crystal, symmetry, method, remark, result, experimental value
TiCu₃P₂, P4/mmm, r²SCAN+rVV10, the magnetic order is undecided, largest local moment 0.38 μ_B; μ0M 0.00 T; abs(P(EF)) 0.00 %; FM stabilisation energy against the most favourable competing order -1 meV per magnetic atom, -
FeRhO₃, P6₃/mmc, r²SCAN+U, -, calculated band gap 0.45 eV, -
ThMnFeGa₂, I-4m2, DFT-r2SCAN, -, ΔHf -0.34 eV per atom, -
Zr₃Ti₂Mn₃, P6mm, DFT-r2SCAN, -, ΔHf -0.06 eV per atom, -
Cu₂O(SO₄), Fddd, DFT-HSE06, -, magnetic moment 0.00 μ_B/atom, "CuS0.5O2.5 (alloy, C2/m): saturation moment per atom 0.0575 μB (along b, 1.5 K, neutron diffraction)"
GaO, Pbca, DFT-r2SCAN, -, mean atomic volume 14.3 Å³/atom, -
Mn₂CuZn, P4mm, DFT-r2SCAN, -, shear modulus of elasticity 43 GPa; Young's modulus 113 GPa, -
NaTcO(AsO₄), C2/c, DFT-HSE06, -, calculated band gap 2.57 eV, -